Calculations on RuCoSi2 (space group P4/mmm) with PBE yield a lattice constant a of 2.903 Å, a lattice constant c of 5.570 Å, a density of 7.647 g/cm³ and a mean distance to the nearest neighbour of 2.456 Å.

With PBEsol, we obtain for In3AlP2Sb2 (space group R3m) a lattice constant a of 4.300 Å, a lattice constant c of 42.64 Å, a density of 4.938 g/cm³ and a mean distance to the nearest neighbour of 2.609 Å.

Experiment gives Sn (A5, I41/amd) at ambient pressure a density of 7.3 g/cm³ (298 K). With PBE, we obtain for simple cubic Sn (at 0.5 gigapascals) a lattice constant a of 3.078 Å, a density of 6.758 g/cm³, a mean distance to the nearest neighbour of 3.078 Å and a mean distance from the Sn site to its 6 nearest neighbours of 3.078 Å.

With PBE, we obtain for TiSi3O8 (space group C2/m) a lattice constant a of 8.640 Å, a lattice constant b of 5.555 Å, a lattice constant c of 4.343 Å, a density of 4.145 g/cm³, a mean distance to the nearest neighbour of 1.799 Å and a β of the conventional cell of 90.84 °.

With PBE, we obtain for Mg8S7Se (space group P3m1) (+0.5% uniaxial strain parallel to [1-100]) a lattice constant a of 4.069 Å, a lattice constant c of 26.37 Å, a density of 2.194 g/cm³, a mean distance to the nearest neighbour of 2.471 Å, a shortest distance from Mg to its first shell of neighbours of 2.461 Å and a longest distance from Mg to its first shell of neighbours of 2.595 Å.

Calculations on TaNb3N4 (space group Imm2) with PBEsol yield a lattice constant a of 2.955 Å, a lattice constant b of 11.04 Å, a lattice constant c of 5.119 Å, a density of 10.26 g/cm³, a mean distance to the nearest neighbour of 2.187 Å and a shortest distance from Nb to its first shell of neighbours of 2.193 Å.

Calculations on Rb6CoGe2O8 (space group P-1) with PBE+U yield a lattice constant a of 6.710 Å, a lattice constant b of 7.165 Å and a lattice constant c of 8.062 Å.

Measurements on NaCrSe2 (R-3m) find a = 3.71, c = 20.29 Å (F5_1 type). Calculations on NaCrSe2 (space group R-3m) with PBE yield a lattice constant a of 3.778 Å, a lattice constant c of 20.48 Å, a density of 4.584 g/cm³ and a mean distance to the nearest neighbour of 2.676 Å.

With PBE, we obtain for Zn2InAl3O8 (space group Cm) (biaxially strained by -4.5% in the (100) plane) a lattice constant a of 17.80 Å, a lattice constant b of 3.037 Å, a lattice constant c of 5.297 Å, a density of 5.301 g/cm³, a mean distance to the nearest neighbour of 1.898 Å and a shortest distance from Al to its first shell of neighbours of 1.747 Å.

Calculations on WMoN2 (space group P-3m1) (biaxially strained by +1% in the (0001) plane) with PBE yield a lattice constant a of 2.887 Å, a lattice constant c of 5.709 Å, a density of 12.40 g/cm³, a mean distance to the nearest neighbour of 2.191 Å, a shortest distance from Mo to its first shell of neighbours of 2.202 Å and a longest distance from Mo to its first shell of neighbours of 2.202 Å.

In the lab, unstrained GeO2 (rutile, P42/mnm) shows a = 4.394, c = 2.852 Å and a density of 6.286 g/cm³ (293 K, X-ray). With PBE, we obtain for rutile GeO2 (biaxially strained by +2.4% in the (001) plane) a lattice constant a of 4.594 Å, a lattice constant c of 2.870 Å, a density of 5.738 g/cm³, a mean distance to the nearest neighbour of 1.895 Å, a shortest distance from O to its first shell of neighbours of 1.895 Å and a longest distance from O to its first shell of neighbours of 2.011 Å.

Calculations on Cd2SSe (space group P3m1) (ordered P3m1 structure with 50% unlike-atom pairs) with PBEsol yield a lattice constant a of 4.215 Å, a lattice constant c of 20.66 Å, a density of 5.264 g/cm³ and a mean distance to the nearest neighbour of 2.555 Å.

With PBEsol, we obtain for LuSc5Ta2O14 (space group C2) a lattice constant a of 10.01 Å, a lattice constant b of 7.139 Å, a lattice constant c of 7.155 Å, a density of 6.403 g/cm³, a mean distance to the nearest neighbour of 2.020 Å and a β of the conventional cell of 90.52 °.

Calculations on Li4RuIrO6 (space group C2) (biaxially strained by +2.4% in the (010) plane) with PBE yield a lattice constant a of 5.237 Å, a lattice constant b of 8.718 Å, a lattice constant c of 5.304 Å, a density of 6.057 g/cm³, a mean distance to the nearest neighbour of 2.059 Å and a shortest distance from O to its first shell of neighbours of 2.018 Å.

With PBEsol, we obtain for CuGaW2O8 (space group P2) (biaxially strained by -1.5% in the (001) plane) a lattice constant a of 4.529 Å, a lattice constant b of 5.550 Å, a lattice constant c of 4.986 Å, a density of 8.332 g/cm³, a mean distance to the nearest neighbour of 1.877 Å and a shortest distance from W to its first shell of neighbours of 1.808 Å.

With PBEsol, we obtain for Ir2Pd2AlAs (space group P4mm) a lattice constant a of 3.853 Å, a lattice constant c of 6.204 Å, a density of 12.61 g/cm³ and a mean distance to the nearest neighbour of 2.424 Å.

Experiment gives YCo3 (R-3m) a = 5.005, c = 24.27 Å (PuNi3 type). With PBEsol, we obtain for YCo3 (space group R-3m) a lattice constant a of 4.887 Å, a lattice constant c of 23.99 Å, a density of 8.006 g/cm³, a mean distance to the nearest neighbour of 2.504 Å, a shortest distance from Y to its first shell of neighbours of 2.821 Å and a longest distance from Y to its first shell of neighbours of 3.353 Å.

Measurements on LaZn2 (Imma) find a = 4.677, b = 7.615, c = 7.749 Å (diffraction, on the paper's own axes). With r2SCAN, we obtain for LaZn2 (space group Imma) (biaxially strained by +0.8% in the (001) plane) a lattice constant a of 4.711 Å, a lattice constant b of 7.683 Å, a lattice constant c of 7.349 Å, a density of 6.734 g/cm³, a mean distance to the nearest neighbour of 2.784 Å and a shortest distance from La to its first shell of neighbours of 3.151 Å.

With r2SCAN, we obtain for InGa5As5Sb (space group P3m1) (biaxially strained by -1.2% in the (0001) plane) a lattice constant a of 4.053 Å, a lattice constant c of 20.47 Å, a density of 5.474 g/cm³, a mean distance to the nearest neighbour of 2.480 Å, a shortest distance from In to its first shell of neighbours of 2.563 Å and a longest distance from In to its first shell of neighbours of 2.643 Å.

As measured, unstrained Cu2FeSnSe4 (tetragonal, I-42m) has a density of 5.63 g/cm³ (calculated from X-ray cell). Calculations on Cu2FeSnSe4 (space group Fmm2) (-2.4% biaxial strain in the (100) plane) with PBE yield a lattice constant a of 8.322 Å, a lattice constant b of 7.960 Å, a lattice constant c of 11.08 Å, a density of 5.590 g/cm³, a mean distance to the nearest neighbour of 2.427 Å and a shortest distance from Se to its first shell of neighbours of 2.389 Å.

With PBEsol, we obtain for CdIn (space group Pmmn) (-3% biaxial strain in the (001) plane) a lattice constant a of 3.125 Å, a lattice constant b of 4.272 Å, a lattice constant c of 6.882 Å, a density of 8.214 g/cm³, a mean distance to the nearest neighbour of 3.095 Å and a shortest distance from In to its first shell of neighbours of 3.125 Å.

Calculations on SnGe9 (space group Imm2) (biaxially strained by -1% in the (100) plane) with r2SCAN yield a lattice constant a of 4.096 Å, a lattice constant b of 20.19 Å, a lattice constant c of 5.706 Å, a density of 5.437 g/cm³, a mean distance to the nearest neighbour of 2.456 Å and a shortest distance from Sn to its first shell of neighbours of 2.583 Å.

Calculations on Li2TaNbO6 (space group R3) (biaxially strained by +1% in the (0001) plane) with PBEsol yield a lattice constant a of 5.189 Å, a lattice constant c of 13.71 Å, a density of 5.978 g/cm³, a mean distance to the nearest neighbour of 1.940 Å, a shortest distance from Ta to its first shell of neighbours of 1.911 Å and a longest distance from Ta to its first shell of neighbours of 2.082 Å.

Experimentally, Co3S4 (Fd-3m) has a = 9.401 Å (linnaeite, spinel type, 298 K, X-ray diffraction) and a density of 4.8772 g/cm³ (linnaeite, spinel type, 298 K, X-ray diffraction). With PBE, we obtain for spinel Co3S4 a lattice constant a of 9.288 Å, a density of 5.058 g/cm³, a mean distance to the nearest neighbour of 2.164 Å, a shortest distance from S to its first shell of neighbours of 2.127 Å and a longest distance from S to its first shell of neighbours of 2.257 Å.

Calculations on Ti2GaAl (space group P4/mmm) with PBE yield a lattice constant a of 2.822 Å, a lattice constant c of 8.021 Å, a density of 5.002 g/cm³, a mean distance to the nearest neighbour of 2.810 Å, a shortest distance from Ti to its first shell of neighbours of 2.806 Å and a longest distance from Ti to its first shell of neighbours of 2.852 Å.

Calculations on Sc2Fe3NiSi4 (space group Pma2) with PBE yield a lattice constant a of 5.013 Å, a lattice constant b of 7.038 Å and a lattice constant c of 7.452 Å.

Calculations on MgCdSn2O6 (space group R3) with PBE yield a lattice constant a of 5.439 Å, a lattice constant c of 14.62 Å, a density of 6.251 g/cm³ and a mean distance to the nearest neighbour of 2.087 Å.

When unstrained BaTiO3 (P4mm) is measured, a = 3.996, c = 4.029 Å (powder XRD). When unstrained BaTiO3 (tetragonal, P4mm) is measured, the density is 6000 kg/m³. Calculations on tetragonal BaTiO3 (space group P4mm) (+2.4% uniaxial strain parallel to [001]) with PBE yield a lattice constant a of 3.977 Å, a lattice constant c of 4.329 Å, a density of 5.657 g/cm³, a mean distance to the nearest neighbour of 2.087 Å, a shortest distance from Ti to its first shell of neighbours of 1.805 Å and a longest distance from Ti to its first shell of neighbours of 2.003 Å.

Experimentally, Sb2Te3 (rhombohedral, R-3m) at ambient pressure has a density of 6.5 g/cm³. Experimentally, Sb2Te3 (tellurantimony, tellurobismuthite type, R-3m) at ambient pressure has a = 4.25, c = 30.4 Å. With PBE+D3(BJ), we obtain for Sb2Te3 (space group R-3m) (at 4 GPa) a lattice constant a of 4.171 Å, a lattice constant c of 29.03 Å, a density of 7.132 g/cm³, a mean distance to the nearest neighbour of 2.989 Å, a shortest distance from Te to its first shell of neighbours of 2.964 Å and a longest distance from Te to its first shell of neighbours of 3.087 Å.

With PBE, we obtain for HfZrNbN3 (space group P3m1) (biaxially strained by +1.5% in the (0001) plane) a lattice constant a of 3.253 Å, a lattice constant c of 7.700 Å, a density of 9.524 g/cm³, a mean distance to the nearest neighbour of 2.252 Å, a shortest distance from N to its first shell of neighbours of 2.241 Å and a longest distance from N to its first shell of neighbours of 2.335 Å.

As measured, TiO2 (Pbcn) has a = 4.531, b = 5.501, c = 4.906 Å (powder, on the paper's own axes). As measured, unstrained TiO2 (TiO2 II (α-PbO2 type), Pbcn) has a density of 4.329 g/cm³. Calculations on columbite TiO2 (biaxially strained by -0.75% in the (100) plane) with PBE yield a lattice constant a of 4.618 Å, a lattice constant b of 5.534 Å, a lattice constant c of 4.894 Å, a density of 4.242 g/cm³, a mean distance to the nearest neighbour of 1.879 Å and a shortest distance from O to its first shell of neighbours of 1.879 Å.

Calculations on HfTaCSi (space group R3m) with PBE yield a lattice constant a of 3.207 Å, a lattice constant c of 20.06 Å, a density of 11.14 g/cm³, a mean distance to the nearest neighbour of 2.352 Å, a shortest distance from C to its first shell of neighbours of 2.202 Å and a longest distance from C to its first shell of neighbours of 2.260 Å.